compound, symmetry, theory, remark, result, measured
spinel zinc gallate, -, "r2SCAN, harmonic", without LO-TO splitting, highest zone-center phonon frequency 709 cm-1, "highest zone-centre phonon = 706 cm⁻¹ (powder, Raman)"
LiV3O8 (lithium trivanadate), #11, optB86b-vdW, -, computed band gap 1.58 eV, -
Zn3P2S8, #118, vdW-DF-cx, -, computed least direct gap 2.23 eV, band gap = 3.12 eV (optical)
AlB2-type yttrium diboride, -, r2SCAN+D4, -, formation energy -0.66 eV/atom, -
rock-salt calcium telluride, #225, HSE06+D3, -, elastic constant C33 110 GPa; elastic constant C44 20.5 GPa; elastic constant C66 20.5 GPa, -
Ag2Nb(S2)(P2S6), #62, DFT (PBEsol), -, formation energy -0.41 eV/atom, -
wurtzite-derived zinc silicon nitride, -, r2SCAN0, -, computed least direct gap 6.35 eV, -
TbFeO3, Pnma, BLYP, -, formation energy -2.52 eV/atom, formation enthalpy = -1384 kJ/mol (compiled experimental thermochemistry)